Calculations on Ta3Si4 in I4/mmm with PET-OMat-S (machine-learned potential) (remark: without LO-TO splitting) yield a highest optical phonon frequency at Γ of 335 cm^-1.
Calculations on CuAl3As2Se2 in P-4m2 with MACE-MPA-0 (machine-learned potential) (remark: without LO-TO splitting) yield a highest optical phonon frequency at Γ of 369 cm^-1.
Calculations on KTlSeS in Ima2 with GGA-PBEsol (remark: without LO-TO splitting) yield a highest optical phonon frequency at Γ of 268 cm^-1.
With SevenNet-l3i5 (machine-learned potential), we obtain for Ag4Pt2GaGe in P-6m2 (remark: without LO-TO splitting) a highest optical phonon frequency at Γ of 192 cm^-1.
With HSE, we obtain for AgCuF6 in R-3 ((11-20) in-plane biaxial strain of +2.4%) (remark: without LO-TO splitting) a highest optical phonon frequency at Γ of 548 cm^-1.
With HSE, we obtain for TaRhPt in P63/mmc (with the lattice vectors of TaRhCo) (remark: without LO-TO splitting) a highest optical phonon frequency at Γ of 290 cm^-1.
With GGA-PBEsol, we obtain for ordered Sr0.5Ca0.5S in R-3m (remark: without LO-TO splitting) a highest optical phonon frequency at Γ of 255 cm^-1.
Calculations on Zr2ZnSi2 in C2/c with PET-OMat-S (machine-learned potential) (remark: without LO-TO splitting) yield a highest optical phonon frequency at Γ of 396 cm^-1.
Calculations on AuGeAs2 in C2/m with HSE (remark: without LO-TO splitting) yield a highest optical phonon frequency at Γ of 262 cm^-1.
Calculations on Sr3Sc2O5Te in P4/mmm with N12 (remark: without LO-TO splitting) yield a highest optical phonon frequency at Γ of 740 cm^-1.
Calculations on TiAuIn2 in P4/mmm with optB88-vdW (remark: without LO-TO splitting) yield a highest optical phonon frequency at Γ of 206 cm^-1.
With DFT-LDA, we obtain for Cd2Al2Se5 in P-3m1 (remark: without LO-TO splitting) a highest optical phonon frequency at Γ of 461 cm^-1.
With r2SCAN+rVV10, we obtain for ZrSnSeTe3 in P3m1 (remark: without LO-TO splitting) a highest optical phonon frequency at Γ of 228 cm^-1.
With GGA-PBEsol, we obtain for W2TiSiC4 in P3m1 ((0001)-plane biaxial strain: +2%, cell clamped out of plane) (remark: without LO-TO splitting) a highest optical phonon frequency at Γ of 689 cm^-1.
With GGA-PBEsol, we obtain for Eu2O2Se in P-3m1 (remark: without LO-TO splitting) a highest optical phonon frequency at Γ of 395 cm^-1.
In the lab, PtTe (R-3m) shows a highest zone-centre phonon of 185.1 cm⁻¹ (film, Raman). Calculations on PtTe in R-3m ((0001) in-plane biaxial strain of +1.6%) with HSE06+D3(BJ) (remark: without LO-TO splitting) yield a highest optical phonon frequency at Γ of 192 cm^-1.